Simulation summary

compound & symmetry & case & functional & remark & result & experimental value \\
\hline
gamma''-NbNi$_3$ & - & uniaxially strained by +2% along [001], zero transverse strain & r2SCAN & - & lowest ω$_{opt}$(Γ) (< 0 if imaginary) 168.4 cm⁻¹ & - \\
AlRhPdZn & Imm2, orthorhombic & - & HSE06 & - & volume 13.6 Å3/atom & - \\
Cd$_3$HgTl$_4$Cl$_4$ & I$\bar{4}$2m, tetragonal & +2.4% biaxial strain in (001), no Poisson relaxation & HSE06 & doubtful & density of electronic states g(E) within roughly 0.4 eV on either side of the Fermi level 0.084 states/eV per atom & - \\
beta-erbium dihydride & Fm-3m & (110) biaxial strain, ε = -1% & PBEsol & - & ρ$_{calc}$ 8.367 g/cm3; mean nearest-neighbour distance 2.218 Å; minimum first-shell coordination distance d$_{min}$ of H 2.218 Å; longest H–neighbour distance in the first coordination sphere 2.219 Å; lattice strain Δd/d$_0$ of the (110) planes 0.598 % & unstrained ErH2 (fluorite, Fm-3m): density = 8.36 g/cm³ \\
Au$_2$AgInSb & P3m1, trigonal & - & HSE06 & doubtful: it relaxed to a cell whose proportions differ from the given one's by over 8% & ΔH$_f$ -0.03 eV atom⁻¹ & - \\
WSSe & P$\bar{6}$m2, hexagonal & - & LDA & - & volume 18.4 Å3/atom & - \\
MgSb2O6 & C2/m & - & rMS-RPBEl & - & calculated energy gap 1.58 eV & MgSb2O6 (P42/mnm): band gap = 4.05 eV (powder, UV-vis diffuse reflectance) \\
Ca$_2$IrSi & Amm2, orthorhombic & - & PBEsol & - & lowest ω$_{opt}$(Γ) (< 0 if imaginary) 89.17 cm⁻¹; λ$_e$-ph 0.379; mean free path of electrons at 300 K 6.729 nm & - \\
Ti2RhZn & Fm-3m & on the lattice of Sc2RhZn & PBEsol & - & density of electronic states g(E) within roughly 0.2 eV on either side of the Fermi level 1.294 states/eV per atom; avg. Fermi velocity v$_F$ 2.138 10⁵ m/s & - \\
V2Ir3Al & P4/mmm & - & HSE06 & - & volume 13.4 Å3/atom & - \\
RbAsTe$_2$ & R3m, rhombohedral & - & LDA & - & orientationally averaged effective hole mass (harmonic average) 0.766 mₑ & - \\
SrBa$_3$S$_4$ & P4/mmm, tetragonal & - & PBEsol & - & volume 30.6 Å3/atom & - \\
beta-Ti3Au & Pm-3n & - & HSE06 & - & calculated energy gap 0.00 eV & band gap = 0 eV (A15, a metal, no gap) \\
Al$_3$AsSb$_2$ & P3m1, trigonal & - & r2SCAN & - & ΔH$_f$ -0.34 eV atom⁻¹ & - \\
Ge$_3$Sn & C2/m, monoclinic & - & r2SCAN & - & ρ$_{calc}$ 5.426 g/cm3; mean nearest-neighbour distance 2.499 Å; lattice parameter along the a axis 13.86 Å; lattice parameter b 4.170 Å; lattice constant c 7.236 Å; lattice angle β of the conventional cell 99.93 deg & - \\
LaSi$_2$NbO$_8$ & I$\bar{4}$m2, tetragonal & - & LAK & doubtful: it includes the strain energy of another functional's geometry & ΔH$_f$ -3.06 eV atom⁻¹ & - \\